Simulation summary

PBE0 predicts that rhombohedral HfSiC2 in R3m, #160 has a computed widest gap near the Fermi level of 2.760 eV and a computed gap between filled and empty levels of 2.760 eV.
PBEsol gives a neutral vacant boron site (VB) in calcite-type GaBO3 (40-atom cell) a computed widest gap near the Fermi level of 3.102 eV and a computed gap between filled and empty levels of 0.215 eV.
PBEsol predicts that trigonal AlScN2 in P3m1, #156 has a computed widest gap near the Fermi level of 3.066 eV and a computed gap between filled and empty levels of 3.066 eV.
PBEsol predicts that a neutral O vacancy (site 2 of 4) in MgZn2O3 in C2/m (24-atom cell) has a computed widest gap near the Fermi level of 1.220 eV and a computed gap between filled and empty levels of 1.220 eV. Experimentally, MgZn2O3 (alloy, P63mc) has a band gap of 3.99 eV (film, optical transmission).
PBE predicts that a neutral vacant gallium site (VGa) in rhombohedral Al2GaInO6 in R3, #146 (40-atom cell) has a computed widest gap near the Fermi level of 2.947 eV and a computed gap between filled and empty levels of 0.000 eV.
PBE+D3(BJ) gives orthorhombic Ge3SiO8 in Pmmm, #47 a computed widest gap near the Fermi level of 2.356 eV and a computed gap between filled and empty levels of 2.356 eV.
PBE+D3 gives BaCu2Se2 in I4/mmm a computed widest gap near the Fermi level of 0.467 eV and a computed gap between filled and empty levels of 0.467 eV. Experimentally, BaCu2Se2 (Pnma) has an optical gap of 1.8 eV (roughly, at room temperature, by optical transmission and diffuse reflectance, on a polycrystal).
HSE06@PBE gives a neutral vacant silver site (VAg) in rhombohedral AgLaF4 in R-3m, #166 (24-atom cell) a computed widest gap near the Fermi level of 4.062 eV and a computed gap between filled and empty levels of 0.147 eV.
HSE06@PBE gives a neutral Se vacancy (site 2 of 3) in Mo4Se3Te5 in Cm (24-atom cell) a computed widest gap near the Fermi level of 0.532 eV and a computed gap between filled and empty levels of 0.532 eV.
PBE predicts that a neutral vacant oxygen site (VO) (next to 2 Zr) in tetragonal ZrHfO4 in P-4m2, #115 (24-atom cell) has a computed widest gap near the Fermi level of 2.753 eV and a computed gap between filled and empty levels of 1.136 eV.
HSE06 predicts that nitrogen at the oxygen position (NO) (next to 1 Fe) in rhombohedral FeLa3O6 in R3, #146 (16.7% N) has a computed widest gap near the Fermi level of 2.388 eV, a computed gap between filled and empty levels of 2.388 eV, a net spin moment of the cell of 4 μB and a largest spin moment on one atom of 3.421 μB.
PBE0@PBE gives monoclinic Zn3Mg2S4Se in Cm, #8 a computed widest gap near the Fermi level of 3.651 eV and a computed gap between filled and empty levels of 3.651 eV.
PBEsol predicts that triclinic Al6PAs3Sb2 in P1, #1 has a computed widest gap near the Fermi level of 0.708 eV and a computed gap between filled and empty levels of 0.708 eV.
PBE+D3 predicts that monoclinic MgGeO3 in C2/m, #12 has a computed widest gap near the Fermi level of 2.712 eV and a computed gap between filled and empty levels of 2.712 eV. When MgGeO3 (Pbca) is measured, the optical gap is 5.68 eV (polycrystal, 295 K, diffuse reflectance).
PBE gives a neutral vacant tungsten site (VW) in tetragonal WO3 in P-42_1m, #113 (32-atom cell) a computed widest gap near the Fermi level of 1.153 eV and a computed gap between filled and empty levels of 0.104 eV. In experiments on undoped WO3 (P21/c), the band gap is 2.8 eV (approximate).
HSE06@PBE gives a neutral vacant oxygen site (VO) (site 2 of 4) in monoclinic SnGeSi2O8 in C2, #5 (24-atom cell) a computed widest gap near the Fermi level of 4.837 eV and a computed gap between filled and empty levels of 4.837 eV.